Calculated properties

Task: estimate the r2SCAN result for CaAlO$_{4}$B [Ccc2].
Answer: cell volume per atom 12.9 Å^3/atom
In experiments on it, the volume is 12.89 Å³/atom (diffraction).

Task: estimate the r2SCAN result for the (110) surface of TiAu2 [I4/mmm].
Answer: specific surface energy 1.33 J/m^2

Q: What does r2SCAN+rVV10 give for interstitial H in Sc16Sb15Te [Im-3m]?
A: The single-atom hydrogen binding energy in the host is -0.97 eV, the effective volume of one added hydrogen atom is 2.5 Å³ and the Δμ$_{tot}$ of the cell upon incorporation of a single H atom is 0.00 Bohr magnetons.

Task: estimate the r2SCAN result for Al$_{6}$TiLi [P4/mmm].
Answer: net magnetic moment μ 0.00 Bohr magnetons per atom

Q: What does r2SCAN give for the (001) face of Al$_{2}$NiO [P-4m2]?
A: The work function Φ is 8.68 eV.

Task: estimate the r2SCAN result for Al$_{2}$NiMn [R-3m].
Answer: formation energy -0.45 eV atom⁻¹

Q: What does r2SCAN give for the (001) face of Zr$_{2}$CO [I4$_{1}$/amd]?
A: The specific surface energy is 1.76 J/m^2.

Q: What does r2SCAN give for La4Si4O5N6 [P213]?
A: The crystallographic density D$_{x}$ is 5.03 g/cm3 and the cohesive energy is 6.46 eV atom⁻¹.

Task: estimate the HSE06+D3 result for Rb$_{2}$SeS$_{4}$ [C2].
Answer: formation energy -0.66 eV atom⁻¹

Task: estimate the r2SCAN+rVV10 result for Zn$_{11}$Mg$_{3}$O$_{14}$ [Cm].
Answer: cell volume per atom 11.7 Å^3/atom

Task: estimate the r2SCAN result for Cu6Zn7Al4Se8S8 [P1].
Answer: elastic shear modulus 33 GPa and Young's modulus of elasticity 85 GPa

Task: estimate the HSE06 result for stibnite-type BiSbSe$_{3}$.
Answer: calculated smallest direct band-gap energy E$_{g}$,dir 1.22 eV and calculated E$_{g}$ (with SOC) 0.83 eV

Q: What does r2SCAN give for GaCo$_{4}$ [P-1]?
A: The cell volume per atom is 11.4 Å^3/atom.

Q: What does r2SCAN give for a neutral vacancy on the oxygen sublattice (VO) in WMg$_{3}$O$_{6}$ [R3]?
A: The vacancy-induced change in total magnetic moment is 0.00 Bohr magnetons.

Task: estimate the HSE06 result for GaGeTe [R-3m].
Answer: calculated band gap 0.89 eV

Task: estimate the r2SCAN result for Ga$_{2}$Rh$_{3}$Ni$_{3}$Ca$_{4}$ [R-3m].
Answer: crystallographic density D$_{x}$ 6.39 g/cm3, cohesive energy 4.14 eV atom⁻¹ and D(E$_{F}$) 0.605 per eV per atom

Task: estimate the r2SCAN+rVV10 result for TaHfTe [P4/nmm].
Answer: crystallographic density D$_{x}$ 11.78 g/cm3, energy above the lowest-energy combination of other phases 26 meV per atom, cohesive energy 6.36 eV atom⁻¹ and D(E$_{F}$) 0.57 per eV per atom

Task: estimate the r2SCAN result for a neutral vacancy on the iron sublattice (VFe) in PtNiFe [Pnma] (under iron-rich conditions).
Answer: E$_{f}$ 2.09 eV

Task: estimate the r2SCAN result for the (0001) face of HgTa$_{4}$C$_{2}$PS$_{2}$ [P-6m2] (slab: large).
Answer: O adsorption energy (r2SCAN) 2.11 eV

Task: estimate the r2SCAN result for cubic scandium oxide [Ia-3].
Answer: formation energy -3.86 eV atom⁻¹
Experimentally, Sc2O3 (Ia-3) has a formation enthalpy of -1910.6 kJ/mol.

Task: estimate the r2SCAN result for Ti$_{2}$BP [P6$_{3}$/mmc].
Answer: formation energy -0.93 eV atom⁻¹

Q: What does BEEF-vdW give for AlPmO$_{3}$ [Pnma]?
A: The formation energy is -3.29 eV atom⁻¹.

Q: What does learned potential, on a structure that it relaxed and DFT didn't give for the (110) face of AuPtZr [I4mm]?
A: The CO adsorption energy E$_{ads}$ by machine-learned force field (MLFF-optimised geometry, not re-optimised with DFT) is -0.89 eV.

Task: estimate the r2SCAN result for MgRh2Ge2 [P-3m1].
Answer: cell volume per atom 16.1 Å^3/atom